- Ti4Pt2C2N in P-3m1: PBEsol cell volume per atom 11.6 Å^3/atom
- trigonal Hf12MgN6S12 in P-31m: r2SCAN cell volume per atom 17.0 Å^3/atom
- orthorhombic CrLiSiO4 in Pnma: HSE06 cell volume per atom 9.6 Å^3/atom
- fcc Au: r²SCAN+rVV10 cell volume per atom 17.2 Å^3/atom; vs experimental value: volume 16.88 Å³/atom (293 K, diffraction)
- orthorhombic Co11Fe7 in Cmmm: r2SCAN cell volume per atom 11.3 Å^3/atom
- trigonal Co10Fe2NaCs2As36 in P-3: r2SCAN cell volume per atom 17.0 Å^3/atom
- Mg3Cd5Hf4O16 in C2: r²SCAN+rVV10 cell volume per atom 13.1 Å^3/atom
- rhombohedral Ca2HgO4 in R-3m: r2SCAN cell volume per atom 15.8 Å^3/atom
- MgIn3As3Te in C2/m: r²SCAN+rVV10 cell volume per atom 29.3 Å^3/atom
- TbBiTe in P4/nmm: r²SCAN+rVV10 cell volume per atom 29.6 Å^3/atom
- monoclinic Ac4TeS5 in Cc: r²SCAN+rVV10 cell volume per atom 29.4 Å^3/atom
- BeGaSiN3 in Cc: r2SCAN cell volume per atom 9.3 Å^3/atom
- orthorhombic ThTe4 in I222: r²SCAN+rVV10 cell volume per atom 34.4 Å^3/atom
- orthorhombic Cu2Si2O5 in Cmcm: r2SCAN cell volume per atom 15.7 Å^3/atom
- rhombohedral Zn2Mo2Ti5C6 in R-3m: r2SCAN cell volume per atom 11.2 Å^3/atom
- triclinic Zn2Hf2N in P-1: r2SCAN cell volume per atom 15.4 Å^3/atom
- monoclinic Al8Mn5 in C2/m: r2SCAN cell volume per atom 14.1 Å^3/atom
- triclinic Mo2Li2O7 in P-1: r²SCAN+U+rVV10 cell volume per atom 12.1 Å^3/atom
- tetragonal NbTi14AlO32 in I-4m2, no spin: r²SCAN+U cell volume per atom 11.5 Å^3/atom
- monoclinic Ta2TiS9 in P21/m: r²SCAN+rVV10 cell volume per atom 18.2 Å^3/atom
- orthorhombic Ni5SiBi in Cmcm: LDA cell volume per atom 13.0 Å^3/atom
- rhombohedral AlTl2Zr4N2 in R3m: r2SCAN cell volume per atom 18.1 Å^3/atom
- monoclinic GaSr4KAs2Te3 in P21/c: r²SCAN+rVV10 cell volume per atom 34.2 Å^3/atom
- rhombohedral Sn2TeSe3 in R-3m: r²SCAN+rVV10 cell volume per atom 28.4 Å^3/atom
- hexagonal TaTiC2 in P63/mmc: r2SCAN cell volume per atom 10.6 Å^3/atom
- Ag8Sb6O19 in I23: r2SCAN cell volume per atom 12.7 Å^3/atom
- monoclinic Cd8Cu16PbSi8Te7S24 in Cm: r²SCANh cell volume per atom 21.1 Å^3/atom
- Zr5In7Al5Sn3 in F222: LDA cell volume per atom 19.7 Å^3/atom
- trigonal W4In3Se11 in P3: vdW-DF3-opt2 cell volume per atom 23.3 Å^3/atom
- monoclinic NbMnYCaO6 in Pc: r2SCAN cell volume per atom 12.2 Å^3/atom
- Cr2TiO8 in P-3m1: r²SCAN+U+rVV10 cell volume per atom 13.3 Å^3/atom
- La2AlRhO6 in P21/m: r2SCAN cell volume per atom 11.7 Å^3/atom